Compound  Symmetry  System  Theory  Remark  Result  measured
Br  C2/m  at 6 GPa  rVV10  -  mean atomic volume 26 Å3/atom  Br (Cmce) at ambient pressure: volume 32.57 Å³/atom (123 K, diffraction)
UNi5  F-43m  +2% biaxial strain parallel to (001)  B3LYP+SOC  -  strain energy per atom 6.799 meV/atom; avg. in-plane stress (+ = tension) 4.051 GPa  -
Bi3S3Te2  I4/mmm  -  r2SCAN-L  -  theoretical VBM–CBM gap 0.0 eV  -
LiNi2Ga3O8  Cm  -  PBE+U  -  enthalpy of formation -1.8 eV per atom  -
Sr2TaNO3  Immm  under 6 GPa pressure  HSE06  -  theoretical VBM–CBM gap 1.7 eV  -
Ba3SiO  Imma  -  mBJ  -  theoretical VBM–CBM gap 0.4 eV  Ba3SiO (orthorhombic inverse perovskite, Pnma): band gap 0.62 eV (ceramic, 300 K, diffuse reflectance)
W3Mo3Pt2  P-4m2  -2.4% biaxial strain parallel to (001)  EAM (force field)  -  strain energy per atom 6.181 meV/atom; avg. in-plane stress (+ = tension) -2.609 GPa  -
IrRh2CoAl4  R-3m  -  optB88-vdW  doubtful: it includes the strain energy of another functional's geometry  enthalpy of formation -0.9 eV per atom  -
Al4Pb  P-3m1  -  PBEsol+D3  -  mean atomic volume 19 Å3/atom  -
Ga4S3Se2Te  Cm  -  rev-vdW-DF2  -  density of states within about 0.2 eV of the Fermi energy 0.168 states/eV per atom  -
TaMoFe4  P-3m1  +2.4% equibiaxial strain in (0001), other strain components zero  MACE-MPA-0 (machine-learned potential)  -  strain energy per atom 16.96 meV/atom; avg. in-plane stress (+ = tension) 8.367 GPa  -
C5H5NTe3  P-1  -  rVV10  doubtful: the gap is so narrow that the bands may be inverted  hole conductivity effective mass (directional harmonic mean) 0.628 m0  -
K3SbBr6  Fm-3m  -  LDA  doubtful: it includes the strain energy of another functional's geometry  enthalpy of formation -1.4 eV per atom  -
BaAg2  P6/mmm  -  PET-OMat-S (machine-learned potential)  -  mean atomic volume 31 Å3/atom  BaAg2 (Imma): volume 28.16 Å³/atom (diffraction)
MnRhCoGe  F-43m  -  LDA  -  density of states within about 0.2 eV of the Fermi energy 0.383 states/eV per atom; mean carrier speed at the Fermi energy 4.599 10⁵ m/s; spin polarization near the Fermi level 33.37 %; arithmetic mean of the Voigt and Reuss shear moduli 78.97 GPa; VRH-averaged elastic modulus E 213.2 GPa; elastic stiffness constant C11 299.4 GPa  -
Ni3PdSn3  Cm  -  MACE-MPA-0 (machine-learned potential)  -  arithmetic mean of the Voigt and Reuss shear moduli 29.03 GPa; VRH-averaged elastic modulus E 79.54 GPa; Poisson's ratio (Hill) 0.370; speed of sound (longitudinal, polycrystalline) 3.977 km/s; transverse acoustic velocity vT in polycrystalline form 1.807 km/s; θD from the mean sound velocity 235.7 K  -